Formula	Space group	Case	measured	Theory	Remark	Result
Mn2Fe3Co2	I4mm	-	-	PET-OMat-S (machine-learned potential)	-	isotropic shear modulus μ (Hill approximation) 72.82 GPa; modulus of elasticity (Hill average) 181.4 GPa; elastic constant C11 289.1 GPa; elastic constant C12 22.71 GPa; elastic constant C13 76.97 GPa; elastic constant C33 156.1 GPa
SnPt4S3Se7	No. 156	under biaxial strain of -1.5% in the (0001) plane	-	rev-vdW-DF2	-	computed band-gap energy 0.00 eV
Mg2Zn2S3Se	No. 160	-	-	r2SCAN	-	cell volume per atom 21.8 Å3/atom
TaCo2Ni	I-4m2	+4.5% shear strain between [100] and [001]	-	PBEsol	-	magnetic moment 0.38 μB/atom
Ca5MgTe5S	No. 8	under biaxial strain of +1.5% in the (100) plane	-	AM05	-	computed band-gap energy 1.54 eV
HfPdAg	No. 107	uniaxially strained by -1% along [110]	-	vdW-DF2	-	cell volume per atom 19.3 Å3/atom
Zr2Nb2Ta4SiGe3	No. 107	uniaxially strained by -0.8% along [001]	-	r2SCAN	-	cell volume per atom 17.7 Å3/atom
FeRh4AuGa2	P4/mmm	on the lattice of FeRh4CuGa2	-	PBEsol	-	magnetic moment 0.59 μB/atom
Mg2HfPb	P4/mmm	+6.75% shear strain between [100] and [001]	-	HISS	-	density of states N(E) averaged over approximately E_F ± 0.2 eV 0.346 states/eV per atom; ⟨v_F⟩ 7.163 10⁵ m/s; energy relative to the unstrained structure 15.37 meV/atom; shear stress τ 3.308 GPa
AuBe5-type UNi5	-	under biaxial strain of +3% in the (001) plane	-	GAM	-	cell volume per atom 13.6 Å3/atom
SrMoCO2	No. 123	-	-	SOGGA	doubtful	density of states N(E) averaged over approximately E_F ± 0.2 eV 0.463 states/eV per atom
K2CaHfSe4	P2/m	-	-	HSE06	-	cell volume per atom 27.9 Å3/atom
TaMoNiAl9	R3	at 5 GPa	-	EAM (force field)	-	cell volume per atom 15.4 Å3/atom
ZnPbHg6Te8	No. 6	-	-	PBEsol+D3(BJ)	-	computed band-gap energy 0.00 eV
Sn2Ge2SSe3	I4/mmm	-	-	PBEsol	without LO-TO splitting	top zone-centre optical mode 153 cm⁻¹
Mg6TiO8	No. 225	-	-	PBEsol	-	threshold energy for strong absorption (10 per micrometer) 3.763 eV; R at 589 nm 10.87 %; RI at 589 nm 1.984; optical extinction coefficient at a wavelength of 589 nm 0.000; RI at 193 nm 2.186; optical extinction coefficient at a wavelength of 193 nm 0.451
SiC	P3m1	+2.25% shear strain between [11-20] and [0001]	unstrained SiC (cubic, F-43m): smallest direct gap = 6.0 eV (300 K)	SCAN0	-	computed minimum vertical band gap 4.842 eV; median photon energy hν for optical transitions 9.702 eV
K2CuAuCl6	No. 139	-	-	PBEsol	doubtful: two programs disagree under PBEsol	threshold energy for strong absorption (10 per micrometer) 0.424 eV; RI at 589 nm 1.177; optical extinction coefficient at a wavelength of 589 nm 1.167
MnCuSn	No. 107	at 8 GPa	-	PBEsol	-	cell parameter a 3.131 Å; cell parameter along the c axis 8.849 Å; ρ_calc 9.079 g/cc; mean distance to the closest neighbouring atom 2.599 Å; average Mn-site bond length (10 nearest neighbors) 2.709 Å
Sn2OF2	P42/nmc	-	Sn2OF2 (C2/m): volume = 18.87 Å³/atom (diffraction)	r2SCAN	-	cell volume per atom 16.9 Å3/atom
MgCd3Po4	No. 215	-	-	revM11	-	computed minimum vertical band gap 3.945 eV
Pb3CdS2Se2	No. 166	-	-	B3LYP	-	computed band-gap energy 1.47 eV
CrV3P4	No. 6	under biaxial strain of +2% in the (001) plane	-	TM	-	computed band-gap energy 0.00 eV
PdAuIn	I4mm	-1.5% uniaxial strain along [001]	-	PBEsol	-	density of states N(E) averaged over approximately E_F ± 0.2 eV 0.356 states/eV per atom; ⟨v_F⟩ 10.41 10⁵ m/s; energy relative to the unstrained structure 0.183 meV/atom; longitudinal stress in uniaxial tension (+) or compression (−) -0.557 GPa